DFT results

Compound, Symmetry, measured, Functional, Result
Ba2BiInS5, No. 36, "a = 4.253, b = 18.252, c = 12.685 Å (293 K, diffraction, on the paper's own axes)", hybrid DFT (HSE06), cell parameter a 4.172 Å; lattice constant b 18.478 Å; c-axis lattice parameter 12.915 Å
otavite (CdCO3), -, "a = 4.92, c = 16.295 Å (powder XRD)", DFT (r2SCAN), cell parameter a 4.944 Å; c-axis lattice parameter 16.293 Å
rock-salt RbBr, No. 225, "a = 6.889 Å (fcc, 298 K)", DFT-LDA, cell parameter a 6.668 Å
diamond cubic Si, -, "a = 5.43 Å (diamond, 300 K)", HSE06+D3, cell parameter a 5.390 Å
α-TeO2, -, "a = 4.81, c = 7.613 Å (paratellurite, tetragonal)", AM05, cell parameter a 4.893 Å; c-axis lattice parameter 7.526 Å
CeNiC2, No. 38, "a = 3.874, b = 4.546, c = 6.159 Å (orthorhombic Amm2, 293 K, single crystal XRD, on the paper's own axes)", AM05, cell parameter a 3.769 Å; lattice constant b 4.497 Å; c-axis lattice parameter 5.897 Å
lawsonite (CaAl2Si2O7(OH)2·H2O), No. 63, "a = 5.854, b = 8.797, c = 13.139 Å (diffraction, on the paper's own axes)", revPBE+D3, cell parameter a 5.838 Å; lattice constant b 8.837 Å; c-axis lattice parameter 13.188 Å
B2 ScAl, -, a = 3.388 Å, DFT (PBEsol), cell parameter a 3.346 Å
pyrite-type OsS2, No. 205, a = 5.61 Å (pyrite), DFT (PBEsol), cell parameter a 5.603 Å
chalcopyrite CdGeP2, I-42d, a = 5.74 Å, LAK, cell parameter a 5.853 Å; c-axis lattice parameter 10.956 Å
Fe2BP3O12, No. 176, "a = 8.031, c = 7.409 Å (hexagonal)", r2SCAN+D4, cell parameter a 7.993 Å; c-axis lattice parameter 7.407 Å
InPS4, No. 82, a = 5.59 Å (tetragonal), vdW-DF2, cell parameter a 5.827 Å; c-axis lattice parameter 9.495 Å
Na2Be4(B2O5)(BO3)2, No. 1, -, hybrid DFT (HSE06), cell parameter a 8.821 Å; lattice constant b 12.805 Å; c-axis lattice parameter 15.224 Å; angle between the b and c axes 89.98 deg; angle between the a and c axes 89.97 deg; γ 69.79 deg
K, Im-3m, a = 5.33 Å (bcc), r2SCAN+D4, cell parameter a 5.326 Å
InAlP2, No. 122, -, r2SCAN+rVV10, cell parameter a 5.676 Å; c-axis lattice parameter 11.297 Å
AlB2-type CrB2, P6/mmm, "a = 2.972, c = 3.069 Å (polycrystal, X-ray diffraction)", r2SCANh, cell parameter a 2.973 Å; c-axis lattice parameter 3.107 Å